Calculated properties

With r2SCAN+U, we obtain for CoB2O4 (C2/c, no. 15) a shear modulus of 104 GPa, a Young's modulus of 265 GPa, a Poisson ratio of 0.27, a density of 4.35 g/cm³, a hydrostatic bulk modulus of 190 GPa and a universal anisotropy index of 0.68.
With r2SCAN+U, we obtain for Sr2VO4 (P2_1/c, no. 14) a volume of 15.2 Å³ per atom. Measurements on Sr2VO4 (I4/mmm) find a volume of 13.22 Å³/atom (diffraction).
Calculations on K3Ca2NpO6 (C2/m, no. 12) with r2SCAN+U yield an electrons per atom (filled shells, K 3p) of 5.9, a band centre from the valence band top (filled shells, K 3p) of -13.74 eV, an electrons per atom (filled shells, Np 6d) of 1.6, a band centre from the valence band top (filled shells, Np 6d) of -3.64 eV, an electrons per atom (filled shells, Np 5f) of 3.6 and a band centre from the valence band top (filled shells, Np 5f) of -1.62 eV.
Calculations on CsPuH2Br8 (P-1, no. 2) with r2SCAN+rVV10 yield a sizes of spin moments (with spin-orbit coupling, Pu) of 3.24 μB.
Calculations on BiSb7Te12 (C2/m, no. 12) with r2SCAN+rVV10 yield an electron mass (at 2° from a) of 0.13 m_e, an electron mass (along b) of 0.14 m_e and an electron mass (at 2° from the normal to the ab plane) of 0.37 m_e.
Calculations on Sr2MgGa3Ge4 (P-4m2, no. 115) with DFT-r2SCAN yield a resistivity times mean free path along worst axis of 107 ×10⁻¹⁶ Ω m².
With DFT-r2SCAN, we obtain for Ba5Pt2Ge (I4/mcm, no. 140) a hydrostatic bulk modulus of 29.4 GPa.
With DFT-r2SCAN, we obtain for Zr3Ir2CuZnAl2 (Amm2) a permittivity at 633 nm (ε1) of -0.49 and a permittivity at 633 nm (ε2) of 25.
With r2SCAN+rVV10, we obtain for Rb2AgGdCl6 (Fm-3m) a mean spins with what they induce (Gd) of 7 μB.
Calculations on Ga3Ge (Fm-3m, no. 225) with DFT-r2SCAN yield a volume of 18.4 Å³ per atom.
With r2SCAN+rVV10, we obtain for rock-salt TbBi an elastic constant (C11) of 153 GPa, an elastic constant (C12) of 16.0 GPa and an elastic constant (C44) of 25.2 GPa.
With DFT-r2SCAN, we obtain for RbNaHgF6 (P312) a bulk over shear modulus of 2.84, a longitudinal sound speed of 2.82 km/s, a transverse sound speed of 1.38 km/s, a mean sound speed of 1.55 km/s, a Debye temperature of 172 K and a minimum lattice thermal conductivity of 0.43 W/(m K).